Crystal  Space group  Case  Method  Remark  Result  lab value
FeNiB2  Pmn2_1  +2.4% biaxial strain in the (001) plane  PBE  doubtful  density of states within about 0.2 eV of the Fermi level 0.403 states/eV per atom  -
Re3Mn3In2C2  P-4m2  -1.5% biaxial strain in the (001) plane  MACE-MPA-0 (machine-learned potential)  not the ground state  volume 13 Å³/atom  -
Nb2Co2CuAg  Pmma  -  PBEsol  -  volume 14 Å³/atom  -
CoF2  P42/mnm  -  PBEsol  -  shear modulus (Hill average) 33.24 GPa; Young's modulus (Hill average) 91.14 GPa; largest spin moment on one atom 2.470 μB; Poisson's ratio (Hill average) 0.371; longitudinal speed of sound in a polycrystal 5.861 km/s  shear modulus 39.2 GPa (single crystal, Voigt-Reuss-Hill average of measured single-crystal constants), ordered moment 2.57 μB (rutile, powder, for Co, neutron diffraction), Poisson's ratio 0.347 (rutile, 298 K, Hill average from single-crystal elastic constants, ultrasonic pulse), longitudinal speed of sound 5.44 km/s (rutile, polycrystal)
InAl3Sb4  Amm2  +2% uniaxial strain along [001], other dimensions held  GLLB-SC  -  hole mass (harmonic mean over directions) 0.140 m_e  -
Al2Cu  P-3m1  +1% uniaxial strain along [1-100]  PBE  -  density of states within about 0.2 eV of the Fermi level 0.242 states/eV per atom; mean Fermi velocity 10.02 10⁵ m/s  -
CdHgS2  R3m  -  GLLB-SC  -  mean electron effective mass 0.08 m_e  -
AgTaP2  R-3m  at 5 GPa  PBEsol  -  lattice constant a 3.085 Å; lattice constant c 23.02 Å; density 9.208 g/cm³; mean distance to the nearest neighbour 2.561 Å; shortest distance from P to its first shell of neighbours 2.503 Å; longest distance from P to its first shell of neighbours 3.085 Å  -
L12 AgAu3  -  -  PBEsol  -  Poisson's ratio (Hill average) 0.411; longitudinal speed of sound in a polycrystal 3.423 km/s; transverse speed of sound in a polycrystal 1.330 km/s; elastic Debye temperature 175.1 K  -
HfMoN2  P4/mmm  -  SevenNet-0 (machine-learned potential)  -  lowest optical phonon at the zone centre (negative if imaginary) -242.7 cm⁻¹  -
oP10-FeB4  -  at 2.5 GPa  PET-OMAD-S (machine-learned potential)  -  volume 7 Å³/atom  FeB4 (Pnnm) at ambient pressure: volume 7.28 Å³/atom (diffraction)
NbS2I2  -  two-dimensional (2D) nanosheet  PBEsol  -  mean electron effective mass 0.78 m_e  -
Sc2As2SeS3Te2  -  two-dimensional (2D) nanosheet  PBEsol  doubtful  electron affinity 4.9 eV  -
WMoSe4  -  sheet  GFN1-xTB (tight binding)  -  mean electron effective mass 0.58 m_e  -
BeZnSeTe  P3m1  -  PET-OMat-S (machine-learned potential)  without LO-TO splitting  highest zone-center phonon frequency 495 cm-1  -
Si-III  -  +3% biaxial strain in the (001) plane  r2SCAN  without LO-TO splitting  highest zone-center phonon frequency 436 cm-1  unstrained Si (diamond cubic, Fd-3m): highest zone-centre phonon 520 cm⁻¹ (single crystal, micro-Raman)
In5GaP6  P-4m2  -  PBE0  -  calculated smallest direct gap 2.224 eV  -
ScF3  Pm-3m  -  PW91  -  calculated band gap 6.3 eV  -
CrCoTe2  P-3m1  -  PBE  doubtful: it includes the strain energy of another functional's geometry  formation energy 0.0 eV/atom  -
α-Sr3P2O8  R-3m  -1% uniaxial strain along [11-20]  WC  -  mean electron effective mass 0.44 m_e  -
TaVO5  Pm  at 4.5 GPa  PBEsol  -  hole mass (harmonic mean over directions) 1.851 m_e  -
YGaN2  P3m1  on the lattice of InGaN2  PBE  -  calculated smallest direct gap 1.750 eV  -
ScPb2PS6  Fm-3m  -  PBEsol  -  volume 20 Å³/atom  -
TaVSe5  I4mm  -  PBE  -  density of states within about 0.2 eV of the Fermi level 0.669 states/eV per atom  -